Simulation summary

Crystal & Symmetry & System & Functional & Remark & Result & expt. \\
\hline
Mg2Sc2Pd3Pt9 & Cm & Cm order with 33% unlike pairs & optB88-vdW & - & mean density of states in a window of roughly ±0.4 eV centred on E$_{F}$ 0.771 states/eV per atom & - \\
Cu2ZnTiS2Se2 & No. 40 & - & DFT (r2SCAN) & - & mean density of states in a window of roughly ±0.4 eV centred on E$_{F}$ 0.374 states/eV per atom; spin polarisation of the electronic states near the Fermi level 41.50 %; largest local spin magnetic moment μ$_{spin}$ 0.363 μB; energy relative to the Fmm2 ordering 74.02 meV atom⁻¹ & - \\
orthorhombic Cs$_{2}$TiF$_{2}$Br$_{2}$Cl$_{2}$ & Fmmm & - & DFT (PBEsol) & - & ΔE$_{f}$ -2.30 eV atom⁻¹ & - \\
C3H6MoN2O6 & P21/m & - & rVV10 & - & hole effective mass (harmonic mean over directions) 6.366 m₀ & - \\
rhombohedral GaBN$_{2}$ & R3m & - & PET-OMat-S (machine-learned potential) & without LO-TO splitting & highest-frequency Γ mode without LO–TO splitting 1153 cm^-1 & - \\
orthorhombic CH$_{4}$N$_{2}$O & Pnma & at 4 GPa & CHGNet 0.3.0+D3(BJ) (machine-learned potential) & - & average volume per atom 6.8 A^3/atom & - \\
tetragonal PbO & - & -2% uniaxial strain along [110] & MN15-L & - & theoretical E$_{g}$ (direct) 2.698 eV & unstrained PbO (P4/nmm): smallest direct gap = 2.84 eV (300 K, optical absorption) \\
tetragonal InSc$_{4}$N$_{5}$ & I4/m & +0.75% biaxial strain in the (001) plane & DFT (r2SCAN) & - & average volume per atom 11.8 A^3/atom & - \\
hexagonal Ba$_{2}$Zn$_{2}$GeSn & P-6m2 & -3% uniaxial strain along [0001] & DFT (r2SCAN) & - & average transverse strain 0.769 % & - \\
trigonal MnTiSb$_{2}$ & P-3m1 & on the lattice of MnHfSb2 & DFT (PBEsol) & - & K$_{0}$ 61 GPa & - \\
tetragonal FeCo$_{2}$Pt & P4/mmm & - & DFT (r2SCAN) & doubtful: it includes the strain energy of another functional's geometry & ΔE$_{f}$ -0.15 eV atom⁻¹ & - \\
tetragonal MoZrCN & P4mm & - & DFT (r2SCAN) & - & average volume per atom 11.5 A^3/atom & - \\
hexachlorobenzene (C$_{6}$Cl$_{6}$) & - & +1% biaxial strain in the (100) plane, other dimensions held & DD-PBE0 & - & theoretical electronic band gap 6.18 eV & - \\
cubic RhGa & P2$_{1}$3 & - & rSCAN & - & theoretical electronic band gap 0.00 eV & - \\
monoclinic Ru$_{2}$Co$_{8}$Ni & C2/m & - & DFT (PBEsol) & - & average volume per atom 10.9 A^3/atom & - \\
tetragonal W$_{2}$NbAl$_{5}$ & I4/mmm & - & hybrid DFT (HSE06) & - & theoretical electronic band gap 0.00 eV & - \\
monoclinic PdPt$_{4}$ & C2/m & at 4 GPa & LAK & - & mean density of states in a window of roughly ±0.2 eV centred on E$_{F}$ 1.737 states/eV per atom & - \\
Ba2InGaO5 & Cm & -0.5% biaxial strain in the (001) plane & DFT (r2SCAN) & - & effective mass of electrons 0.35 m₀ & - \\
rhombohedral Zn$_{2}$SbTi$_{3}$O$_{8}$ & R-3m & - & DFT (r2SCAN) & - & second-order elastic constant C$_{33}$ 323.4 GPa; second-order elastic constant C$_{44}$ 62.36 GPa; Poisson's ratio from the Hill-averaged bulk and shear moduli 0.321; isotropic aggregate V$_{P}$ 6.692 km s⁻¹; transverse wave speed c$_{T}$ in a polycrystalline solid 3.433 km s⁻¹; Debye characteristic temperature from elastic data 507.2 K & - \\
tetragonal Fe$_{2}$TeO$_{6}$ & P4$_{2}$/mnm & - & DFT (r2SCAN) & - & average volume per atom 10.8 A^3/atom & volume = 10.69 Å³/atom (diffraction) \\
tetragonal Pb$_{3}$SnSe$_{2}$Te$_{2}$ & P4/mmm & -1.5% uniaxial strain along [110] & DFT (r2SCAN) & - & average transverse strain 0.099 % & - \\
rhombohedral MnS$_{2}$ & R-3m & on the lattice of TiS2 & r2SCAN+rVV10 & - & largest local spin magnetic moment μ$_{spin}$ 3.179 μB & unstrained MnS2 (pyrite, Pa-3): ordered moment = 5 μB (for Mn) \\
NaSrSb & P63/mmc & - & PET-MAD-S 1.6 (machine-learned potential) & - & average volume per atom 31.7 A^3/atom & - \\
ScAgV2O7 & C2 & -2.4% uniaxial strain along [100] & DFT (r2SCAN) & - & E$_{strained}$ − E$_{unstrained}$ 2.284 meV atom⁻¹; σ$_{uniaxial}$ (tensile > 0) -2.058 GPa & - \\